Simulation summary

Task: estimate the DFT-r2SCAN result for B2 Cs2 La1 Li1 O6 (Pbcm).
Answer: absolute value of the nuclear quadrupole coupling constant of lithium 0.110 MHz, highest NQR transition frequency for Li 0.056 MHz, principal EFG component Vzz at the La site -17.2 ×10²¹ V/m², EFG asymmetry parameter η at the La site 0.31, absolute value of the nuclear quadrupole coupling constant of lanthanum 85.8 MHz and highest NQR transition frequency for La 18.2 MHz

Task: estimate the r2SCAN+U shifted to the HSE06 gap result for BaMn2V2O8 (R-3).
Answer: direct absorption onset at α = 1 μm⁻¹ 3.50 eV, calculated optical absorption onset relative to Eg 0.02 eV, direct absorption onset at α = 10 μm⁻¹ 3.80 eV, α_direct at λ = 589 nm 0.00 per μm and limiting efficiency of a 0.5-micrometre-thick solar cell based on the direct absorption spectrum 1.3 %

Task: estimate the r2SCAN+U result for Ba2NiPuO6 (Fm-3m).
Answer: absolute value of the nuclear quadrupole coupling constant of nickel 0.799 MHz, highest NQR transition frequency for Ni 0.399 MHz, principal EFG component Vzz at the O site 5.86 ×10²¹ V/m², EFG asymmetry parameter η at the O site 0.31, absolute value of the nuclear quadrupole coupling constant of oxygen 3.63 MHz and highest NQR transition frequency for O 1.07 MHz

Task: estimate the r2SCAN+rVV10 result for C14H10Li2O6 (P21/c).
Answer: number of 1s electrons per hydrogen atom in filled states 0.6, occupied H 1s band center relative to the valence band maximum -6.38 eV, number of 2p electrons per carbon atom in filled states 2.6, occupied C 2p band center relative to the valence band maximum -5.18 eV, number of 2p electrons per oxygen atom in filled states 4.9 and occupied O 2p band center relative to the valence band maximum -4.10 eV

Q: What does DFT-r2SCAN give for La2 Mg16 Zn1 (R3m)?
A: The bulk resistivity times mean free path along the axis where the product is largest is 30.5 ×10⁻¹⁶ Ω m².

Task: estimate the DFT-r2SCAN result for N4 Ti1 V3 (Pm-3m).
Answer: reflectivity (450 nm) 46 %, reflectivity (550 nm) 54 %, reflectivity (633 nm) 62 % and reflectivity (650 nm) 62 %

Task: estimate the DFT-r2SCAN result for Mg1 S4 Sc1 Zr1 (Imma).
Answer: absorptive part of the interband relative permittivity at 3 eV 2.5 and absorptive part of the interband relative permittivity at 5 eV 4.6

Task: estimate the r2SCAN+rVV10 result for C9H24CoNP2S (P-1).
Answer: mh* along b 21 m₀

Q: What does DFT-r2SCAN give for Pd1 Sn4 (P4/nbm)?
A: The Fermi-level DOS projected onto Pd 4d orbitals (per eV per Pd atom) is 0.23, the Fermi-level DOS projected onto Sn 5s orbitals (per eV per Sn atom) is 0.10 and the Fermi-level DOS projected onto Sn 5p orbitals (per eV per Sn atom) is 0.35.

Q: What does DFT-r2SCAN give for Ba2SrTeO6 (R-3)?
A: The band-gap shift per unit pressure is 80.6 meV/GPa, the calculated ∂Eg/∂(ln V) is -8.80 eV, the calculated hydrostatic deformation potential of the lowest direct gap (dE/d ln V) is -8.96 eV and the incompressibility K is 109 GPa.

Task: estimate the r2SCAN+rVV10 result for Ba5InBr5 (C2/m).
Answer: color coordinate L* 49, CIELAB a* 4, b* value 8 and C* 9

Task: estimate the r2SCAN shifted to the HSE06 gap result for O6 P1 Sc1 Zn2 (C2/c).
Answer: refractive index in the long-wavelength limit 1.81, electronic dielectric constant 3.29, refractive index at a wavelength of 589 nm 1.84, double refraction at long wavelengths 0.037, birefringence at a wavelength of 589 nm 0.040 and Abbe number (νd) 43

Task: estimate the DFT-r2SCAN result for kappa-phase Zr9Re4B.
Answer: minimum zirconium–boron bond distance d_min 2.58 Å, minimum Re–Re interatomic distance 2.68 Å and minimum zirconium–rhenium bond distance d_min 2.89 Å

Task: estimate the DFT-r2SCAN result for F6 K3 Tl1 (P21/c).
Answer: cell volume per atom 18.3 Å3/atom
Experiment gives F6 K3 Tl1 (Fd-3) a volume of 17.80 Å³/atom (diffraction).

Task: estimate the DFT-r2SCAN result for Ga3 Pd1 (Cmcm).
Answer: bandwidth of hyperbolic dispersion 0.00 eV and ⟨ε2^inter⟩ (800–2500 nm) 46

Q: What does r2SCAN shifted to the HSE06 gap give for Na1 S3 (P21/c)?
A: The refractive index at 589 nm at 30° to the c axis is 2.32, the refractive index at 589 nm for light polarized along b is 3.64 and the index of refraction at 589 nm along a principal axis tilted 41° from a is 3.20.